When PdRh2Al3 [P-3m1] is calculated with DFT-PBEsol, the volume is 13.5 Å³/atom. We ran GFN1-xTB (tight binding) on MoSSe [Cm] (remark: doubtful: it relaxed to a cell whose proportions differ from the given one's by over 8%) and found that its volume is 18.8 Å³/atom. When Ba<sub>2</sub>YS<sub>3</sub> [P-3m1] is calculated with PET-OMat-S (machine-learned potential) (remark: without LO-TO splitting), the top optical phonon is 244 cm-1. We ran DFT-HSE06 on Ca<sub>3</sub>PN<sub>3</sub> [P4/mmm] and found that its volume is 15.5 Å³/atom. When La2Ru3Co [R-3m] is calculated with DFT-r2SCAN, the volume is 18.4 Å³/atom. We ran DFT-PBEsol on Ta<sub>2</sub>Ru<sub>2</sub>CN<sub>3</sub> [Pmm2] and found that its elastic Debye temperature is 564.4 K. We ran r²SCAN+SOC on Ni<sub>2</sub>Ga<sub>2</sub>Sn [P-3m1] (biaxial ε<sub>∥</sub> = -3%, (0001) plane) and found that its volume is 14.7 Å³/atom. We ran DFT-r2SCAN on AgCs<sub>2</sub>GaF<sub>6</sub> [P-3m1] and found that its energy of formation is -2.65 eV/atom. When Ba<sub>3</sub>HfSnPbO<sub>9</sub> [P3m1] is calculated with MACE-MPA-0+D3(BJ) (machine-learned potential), the energy of formation is -2.68 eV/atom. We ran DFT-r2SCAN on VPtGa [F-43m] and found that its elastic constant C44 is 78.41 GPa, its Poisson's ratio (Hill average) is 0.346, its longitudinal speed of sound in a polycrystal is 4.939 km/s, its transverse speed of sound in a polycrystal is 2.397 km/s and its elastic Debye temperature is 313.9 K. When HfRu4Zn2Ge [P4/mmm] is calculated with DFT-HSE06, the density of states within about 0.2 eV of the Fermi level is 0.647 states/eV per atom. When In3GaAlSb5 [R3m] (+1.5% shear strain between [0001] and [1-100]) is calculated with PET-OMAD-S (machine-learned potential), the energy relative to the unstrained cell is 0.430 meV/atom and the shear stress is 0.292 GPa. We ran DFT-r2SCAN on Ta2Nb2AsN3 [Pmm2] (remark: without LO-TO splitting) and found that its top optical phonon is 547 cm-1. When Sr<sub>2</sub>HfAlO<sub>6</sub> [Fm-3m] is calculated with WC, the density of states within about 0.2 eV of the Fermi level is 0.473 states/eV per atom. In the lab, CdS (F-43m) shows a highest zone-centre phonon of 246 cm⁻¹ (film, 4.1 nm, 100 K, in situ resonant Raman). We ran DFT-PBEsol on wurtzite cadmium(II) sulfide (-1.5% [1-100] uniaxial strain) (remark: without LO-TO splitting) and found that its top optical phonon is 298 cm-1. When Mn<sub>5</sub>Fe<sub>3</sub> [R32] is calculated with DFT-PBEsol, the volume is 10.6 Å³/atom. We ran DFT-PBEsol on K<sub>2</sub>CdSiTe<sub>4</sub> [I-42m] (remark: doubtful) and found that its mean electronic relative permittivity is 7.351 and its long-wavelength refractive index (mean over directions) is 2.711. When Sc3PS2 [Immm] is calculated with DFT-HSE06 (remark: without LO-TO splitting), the top optical phonon is 373 cm-1. Experiment gives unstrained Ag0.5Ga0.5Ge0.5Se2 (alloy, I-42d) a band gap of 1.86 eV. When AgGaGeSe<sub>4</sub> [I-4] (-1.2% [100] uniaxial strain) is calculated with evGW0@r²SCAN, the calculated smallest direct gap is 2.373 eV. When LaMoN<sub>3</sub> [Cmcm] is calculated with r²SCAN+SOC, the calculated smallest direct gap is 1.371 eV. When TaRu<sub>2</sub>Si [P4/mmm] is calculated with PET-OMAD-S (machine-learned potential) (remark: without LO-TO splitting), the top optical phonon is 366 cm-1. We ran DFT-PBEsol on Li2ZnSnS2Se2 [C2] and found that its static permittivity is 8.8. Measurements on Fe0.5Co0.5 (alloy) find an ordered moment of 2.9 μB (for Fe, neutron diffraction). When tetragonal CoFe is calculated with DFT-HSE06, the density of states within about 0.4 eV of the Fermi level is 0.298 states/eV per atom, the spin polarisation near the Fermi level is -31.11 % and the largest spin moment on one atom is 3.517 μB. When barium hexafluorostannate [R-3m] (using the BaIrF<sub>6</sub> cell parameters) is calculated with DFT-PBEsol (remark: without LO-TO splitting), the top optical phonon is 578 cm-1. We ran DFT-PBEsol on SrRu<sub>2</sub>GeP [I4mm] and found that its resistivity times mean free path, ρλ (in the basal plane) is 20.06 10⁻¹⁶ Ω m², its resistivity times mean free path, ρλ (along c) is 11.91 10⁻¹⁶ Ω m², its Poisson's ratio (Hill average) is 0.211, its longitudinal speed of sound in a polycrystal is 5.049 km/s, its transverse speed of sound in a polycrystal is 3.057 km/s and its elastic Debye temperature is 385.4 K. We ran DFT-r2SCAN on CdZn<sub>3</sub>Te<sub>4</sub> [P-4m2] and found that its lattice constant a is 4.390 Å, its lattice constant c is 12.52 Å, its density is 5.639 g/cm³, its mean distance to the nearest neighbour is 2.676 Å, its shortest distance from Cd to its first shell of neighbours is 2.812 Å and its longest distance from Cd to its first shell of neighbours is 2.812 Å. When B<sub>7</sub>P<sub>2</sub>Bi<sub>3</sub>Sb<sub>2</sub> [R3m] is calculated with DFT-HSE06, the volume is 17.0 Å³/atom. When Sr<sub>2</sub>Ag<sub>2</sub>NiO<sub>2</sub>Se<sub>2</sub> [I4/mmm] is calculated with AM05, the density of states within about 0.2 eV of the Fermi level is 0.518 states/eV per atom, the spin polarisation near the Fermi level is -53.05 % and the largest spin moment on one atom is 0.326 μB. We ran DFT-PBEsol on tetragonal TbRu2B2 [I4/mmm] and found that its bulk modulus is 77 GPa. When Sr<sub>2</sub>CdO<sub>3</sub> [I4/mmm] is calculated with AM05, the energy of formation is -2.11 eV/atom. Measurements on ZnS (phase not stated) find a thermal conductivity of 0.27 W/(cm K) (300 K, pulse method). Measurements on ZnS (wurtzite, P63mc) find a thermal conductivity of 27 W/(m K) (in the basal plane). Measurements on ZnS (zincblende, F-43m) find a thermal conductivity of 26.4 W/(m K) (273 K, mineral). When wurtzite zinc(II) sulfide [P6<sub>3</sub>mc] is calculated with DFT-PBEsol, the lowest optical phonon at the zone centre (negative if imaginary) is 69.08 cm⁻¹, the mean lattice thermal conductivity at 300 K is 41.24 W/(m K), the lattice thermal conductivity across the c axis at 300 K is 41.22 W/(m K), the lattice thermal conductivity along the c axis at 300 K is 41.28 W/(m K) and the mean lattice thermal conductivity at 300 K with a single isotope of each element is 46.98 W/(m K). We ran DFT-r2SCAN on RbMgAgTe<sub>2</sub> [I-4m2] and found that its volume is 32.3 Å³/atom.